Simulation summary

crystal; symmetry; case; functional; result; measured
diamond (C); -; -; GGA-PBEsol; volume 6 Å^3/atom; volume = 5.67 Å³/atom (313 K, diffraction)
HgZnSSe; R3m; +1% uniaxial strain along [0001]; Stillinger-Weber (force field); "energy relative to the unstrained structure 0.667 meV atom⁻¹; uniaxial stress (tension positive) 0.891 GPa"; -